formula, space group, case, theory, remark, volume [Å3/atom], lab value
rocksalt silver(I) chloride, -, ε_biax = +2.4% in the (111) plane, GFN1-xTB (tight binding), -, 21.7, unstrained AgCl (Fm-3m): volume 21.33 Å³/atom (diffraction)
silicon dioxide (SiO2), #198, uniaxial strain ∥ [110]: +2.4%, PET-OMat-S+D3(BJ) (machine-learned potential), doubtful, 14.3, unstrained SiO2 (P213): volume 15.29 Å³/atom (diffraction)
Al2FeLa3O9, #65, ε_biax = +3% in the (001) plane, DFT (PBEsol), -, 11.4, -
diopside (calcium magnesium metasilicate), -, ε_biax = +1% in the (001) plane, DFT (PBEsol), -, 11.2, unstrained CaMgSi2O6 (C2/c): volume 10.98 Å³/atom (diffraction)
NbSiC2, #156, -, PET-OMat-S (machine-learned potential), -, 12.5, -
W3Ta2ZrC6, #8, uniaxial strain ∥ [010]: -0.8%, DFT (PBE), -, 11.1, -
WNbCN, #25, -, rev-vdW-DF2, -, 10.8, -
WZrC2, #166, -, PET-MAD-S 1.6 (machine-learned potential), -, 11.5, -
Nb2W, #164, -, PET-OMAD-S (machine-learned potential), -, 16.8, -
TaHf4, #164, P = 0.5 GPa, MACE-MPA-0 (machine-learned potential), -, 21.5, -
tungsten disulphide (WS2), #194, -, DFT (LDA), -, 17.0, volume 17.68 Å³/atom (diffraction)
Sn2Pb2SeTe3, Pm, -, rev-vdW-DF2, -, 32.2, -